According to r2SCANh, Cu15Cd8InSi8Te8S24 [P1] has an E_f of -0.5 eV/atom.

According to r2SCAN, rhombohedral sodium niobium oxide [R3c] has an E_f of -2.7 eV/atom. Experimentally, NaNbO3 (Pbcm) has a formation enthalpy of -1315.9 kJ/mol (298 K).

At the r2SCAN+U+rVV10 level, trigonal MgNi2F6 [P-31m] shows an E_f of -2.8 eV/atom.

At the r2SCAN+rVV10 level, tetragonal SrCaNi2B2N2 [P4/nmm] shows an E_f of -0.9 eV/atom.

According to r2SCAN, monoclinic SrPt4P6 [C2/c] has an E_f of -0.9 eV/atom.

According to r2SCAN, orthorhombic Tm2Te3 (thulium(III) telluride) [Fddd] has an E_f of -1.6 eV/atom.

At the r2SCAN level, rhombohedral Ca4PtO6 [R-3c] shows an E_f of -2.6 eV/atom.

At the HSE06 level, pyrochlore-type lead titanium oxide shows an E_f of -2.2 eV/atom. In the lab, PbTiO3 (P4mm) shows a formation enthalpy of -1194 kJ/mol (298 K, Kubaschewski's thermochemical tables).

At the rev-vdW-DF2 level, As2S9 [I213] shows an E_f of 0.1 eV/atom.

At the r2SCAN level, hexagonal MgCrN2 [P63/mmc] shows an E_f of -0.8 eV/atom.

According to r2SCAN, tetragonal Be4HfO6 [I-42m] has an E_f of -3.0 eV/atom.

At the r2SCAN level, YIr3Sn2 [R3m] shows an E_f of -0.4 eV/atom.